Calculated properties

MgSc2Au4In (No. 166), (11-20) facet, 7.0 Å film | DFT (PBEsol) | surface energy 1.2 J/m²
Hf2ZrC3 (No. 164), Nb_Zr, 12.5% Nb | DFT (PBEsol) | density of states within about 0.4 eV of the Fermi level 0.166 states/eV per atom
Al4InGaN2As4 (No. 8) | DFT (PBEsol) | density of states within about 0.4 eV of the Fermi level 0.150 states/eV per atom
Mg3BN3 (magnesium boron nitride) (No. 123), (110) facet, 10.9 Å film | BLYP (remark: doubtful: it includes the strain energy of another functional's geometry) | surface energy 0.5 J/m²
A15 Nb3Si (No. 223), Pd_Si, 1 in 8 | DFT (r2SCAN) | substitution energy 0.9 eV
Sc6MnBi2 (No. 189) | SevenNet-l3i5 (machine-learned potential) | shear modulus (Hill average) 25.34 GPa | Young's modulus (Hill average) 66.94 GPa | elastic constant C11 107.8 GPa | elastic constant C12 54.01 GPa | elastic constant C13 46.04 GPa | elastic constant C33 70.09 GPa
BaCu2Al (No. 166) | DFT (PBEsol) | density of states within about 0.2 eV of the Fermi level 0.525 states/eV per atom | mean Fermi velocity 5.622 10⁵ m/s
Co5NiAl6 (No. 10), (100) facet, 12.0 Å film | r2SCAN+rVV10 | work function 5.0 eV
HfGa2-type TiAl2, Zn_Ti, 1 in 8 | DFT (r2SCAN) | substitution energy 1.8 eV
CoCu2Al3 (No. 156), neutral Co_Al (next to 9 Al and 3 Co), 54-atom cell | DFT (r2SCAN) | density of states within about 0.4 eV of the Fermi level 0.432 states/eV per atom | spin polarisation near the Fermi level -23.32 % | net spin moment of the cell 9.173 μB | largest spin moment on one atom 1.272 μB
La3Au2 (No. 69) | DFT (r2SCAN) | volume 29 Å³ per atom
SrTa2O6 (strontium metatantalate) (No. 123), Nb_Ta, 1 in 8 | DFT (LDA) (remark: doubtful: it includes the strain energy of another functional's geometry) | substitution energy 0.9 eV
Pd6Sb2P (No. 189), (10-10) facet, 18.0 Å film | r2SCAN+SOC | work function 4.6 eV
ordered WS1.5Te0.5, Se_S (site 2 of 3) in a sheet, 16.7% Se | DFT (r2SCAN) (remark: doubtful) | electron affinity 4.4 eV
CrPS4 (chromium thiophosphate) (No. 12) | hybrid DFT (HSE06) | calculated band gap 2.2 eV [measured: optical gap = 1.4 eV (optical absorption edge)]
CdHg2STe2 (No. 44), (100) facet, 6.7 Å film | rev-vdW-DF2 | electron affinity 4.5 eV
LaIrAl (Pnma), neutral Al-on-La antisite, 24-atom cell, from the pure elements | rev-vdW-DF2 (remark: doubtful: it includes the strain energy of another functional's geometry) | defect formation energy 1.0 eV
K3Ta2FeO9 (P-3m1), neutral Fe-on-Ta antisite, 30-atom cell | r2SCAN+rVV10 | net spin moment of the cell 13 μB | largest spin moment on one atom 3.799 μB
ZrAuIn (No. 189) | DFT (PBEsol) | density of states within about 0.2 eV of the Fermi level 0.528 states/eV per atom | shear modulus (Hill average) 56.00 GPa | Young's modulus (Hill average) 147.3 GPa | elastic constant C11 205.9 GPa | elastic constant C12 87.12 GPa | elastic constant C13 111.3 GPa
La6C2BiSb (Fm-3m) | SOGGA | calculated band gap 0.0 eV
TaRu6Al5 (No. 12), Ni_Ru (next to 7 Al, 6 Ru and 1 Ta), 1 in 18 | DFT (PBEsol) | density of states within about 0.4 eV of the Fermi level 0.587 states/eV per atom
LuPd2Si (No. 62), (100) facet, 10.7 Å film | EV93 | density of states within about 0.2 eV of the Fermi level 0.516 states/eV per atom
ordered Ga0.5Al0.5N (No. 33) | hybrid DFT (HSE06) | calculated smallest direct gap 4.437 eV
CoNiAl (No. 109), Ge_Al (next to 2 Al, 6 Co and 4 Ni), 25% Ge | optB88-vdW | density of states within about 0.4 eV of the Fermi level 1.162 states/eV per atom | spin polarisation near the Fermi level -38.16 % | net spin moment of the cell 3.723 μB | largest spin moment on one atom 1.012 μB
Ti2V2N (No. 123) | MS-PBEl (remark: doubtful: the cell and its end members may not have kept one structure) | energy of mixing from Ti4N and V4N in the Pm-3m structure -18.04 meV/atom
Rb2LiAlF6 (P-3m1), (11-20) surface, 11.7 Å film | HLE16 | ionization potential 9.1 eV
Ti3Ni2Zn (No. 123) | DFT (r2SCAN) | density 6.456 g/cm³ | mean distance to the nearest neighbour 2.607 Å | mean distance from Ti to its 14 nearest neighbours 2.804 Å
NbMo2 (I4/mmm), (110) surface, 13.4 Å film | HISS (remark: doubtful: it includes the strain energy of another functional's geometry) | surface energy 3.3 J/m²
Al3NP2 (No. 44), C_N, 1 in 9 | r2SCAN+D3(BJ) (remark: doubtful) | substitution energy 3.0 eV
Ni3GeSi (No. 187), (11-20) facet, 9.5 Å film | hybrid DFT (HSE06) | calculated band gap 0.0 eV
Mg3Y3Au2Cu (No. 189) | PET-OMAD-S (machine-learned potential) | elastic constant C44 38.52 GPa | Poisson's ratio (Hill average) 0.339 | longitudinal speed of sound in a polycrystal 3.830 km/s | transverse speed of sound in a polycrystal 1.891 km/s | elastic Debye temperature 227.1 K
Cd2HgTe3, (100)-cut slab, about 14 Å thick ({11-20} on the underlying hexagonal axes), with Se for the outermost Te | hybrid DFT (HSE06) | calculated smallest direct gap 1.642 eV